First-principles data

Q: What does PBEsol give for In4B2Sb3As3 (P-4m2)?
A: The elastic Debye temperature is 232.1 K.

Q: What does r²SCAN give for ordered HgS0.375Se0.5Te0.125 (P4/mmm) (remark: doubtful)?
A: The density of states within about 0.4 eV of the Fermi level is 0.374 states/eV per atom.

Q: What does HSE06 give for V2CSb (P6_3/mmc)?
A: The density of states within about 0.2 eV of the Fermi level is 0.593 states/eV per atom.

Q: What does r²SCAN give for Fe5Co2Pd (R3m)?
A: The density is 8.630 g/cm³, the mean distance to the nearest neighbour is 2.430 Å, the lattice constant a is 4.080 Å, the lattice constant c is 20.16 Å and the mean distance from the Pd site to its 8 nearest neighbours is 2.548 Å.

Task: estimate the TPSS result for WSi7C8 (P3m1) (remark: doubtful: it includes the strain energy of another functional's geometry).
Answer: energy of formation -0.21 eV/atom

Q: What does HSE06@PBE give for ordered Sn0.5Ge0.5Se (Pm) (uniaxial strain ∥ [010]: +1.5%)?
A: The computed band gap is 1.15 eV.

Measurements on ZrGeO4 (I41/a) find a bulk modulus of 238 GPa (high-pressure angle-dispersive powder X-ray diffraction).
Q: What does rigid-ion Morse (force field) give for ZrGeO4 (Cmmm)?
A: The bulk modulus is 275 GPa.

Q: What does MACE-MPA-0 (machine-learned potential) give for Cr2PdSe6 (P-31m) (2 GPa)?
A: The volume is 20.4 Å³/atom.

Task: estimate the PBEsol+DMFT result for Cs3RhCl6 (R-3).
Answer: largest lasting moment of a d shell in the paramagnet 0.058 μB and largest instantaneous moment of a d shell 1.081 μB

Q: What does r²SCAN give for Ru2Al3 (I4/mmm)?
A: The lattice constant a is 3.078 Å, the lattice constant c is 14.26 Å, the density is 6.958 g/cm³, the mean distance to the nearest neighbour is 2.540 Å, the shortest distance from Ru to its first shell of neighbours is 2.512 Å and the longest distance from Ru to its first shell of neighbours is 3.078 Å.

Task: estimate the LDA result for ScFeC2 (Amm2) ((001) in-plane biaxial strain of -0.8%).
Answer: net moment 0.15 μB/atom

Task: estimate the SG4 result for Pb2CuInO3S (P4/nmm).
Answer: hole mass (harmonic mean over directions) 2.091 m_e and median energy of the optical transitions 3.819 eV